Pd2IrSb2Te (Pnma, orthorhombic)
functional: r2SCAN
density ρ: 10.37 g/cm³
E_coh: 4.11 eV/atom
N(EF): 0.328 per eV per atom

TiAlBiCaO6(01-12) (R3, rhombohedral)
functional: r2SCAN
surface energy: 1.1 J m⁻²

AlPt3GeSi(30-2) (P21/c, monoclinic)
functional: r2SCAN
E_vac − EF: 4.6 eV

Sc2CaSe4 (R-3m, rhombohedral)
functional: HSE06
calculated min. direct gap: 3.09 eV
calculated Eg^SOC: 2.17 eV

Ti2Th2AlCsO10 (P21/c, monoclinic)
functional: r2SCAN
volume per atom: 14 Å3/atom

Cu2Na4Te2S (Cmcm, orthorhombic)
functional: r2SCAN
magnetic moment: 0.0 Bohr magnetons per atom

PtPdIrLa2Ba(010) (Cmcm, orthorhombic)
functional: r2SCAN+rVV10
surface energy: 0.4 J m⁻²

Co2Hf4N (Fd-3m, cubic)
functional: r2SCAN
incompressibility: 174 GPa

Ti2Ga5Ge (P4/nmm)
functional: r2SCAN
modulus of rigidity (G): 81 GPa
E-modulus: 195 GPa

Nb2CeC3 (C2/m, monoclinic)
functional: r2SCAN
magnetic moment: 0.0 Bohr magnetons per atom

hollandite-type manganese(IV) oxide(110), on: cation
functional: r2SCAN+U
adsorption energy E_ads of NH3 on a surface metal or metalloid cation: -1.61 eV

ZnCd3O4 (R-3m, rhombohedral)
functional: HSE06
calculated E_gap: 1.2 eV
measured: ZnCd3O4 (alloy, Fm-3m): optical gap = 2.8 eV